Calculated properties

- Ca4P2Te [R-3m]: HSE06 theoretical band gap Eg 2.1 eV
- FeNa4O3 [Cmc21]: r2SCAN average volume per atom 16 Å³/atom [lab value: FeNa4O3 (Cc): volume = 14.99 Å³/atom (diffraction)]
- Rb2NaAgBr6 [I4/m]: HSE06 theoretical Eg (direct) 1.04 eV
- HO5PV [C2/c]: a test of r2SCAN's magnetic order (no splitting calculated) average altermagnetic splitting ⟨ΔE⟩ from HSE06 0.000 eV